Computed values

Within PET-OMat-S (machine-learned potential), nickel disilicide (space group #140) is found to have a volume of 12.5 A^3/atom. As measured, NiSi2 (Fm-3m) has a volume of 13.17 Å³/atom (diffraction).

Within PBEsol, FeCo2NiB2 (space group #42) (-3% biaxial strain in the (100) plane) is found to have a volume of 8.3 A^3/atom.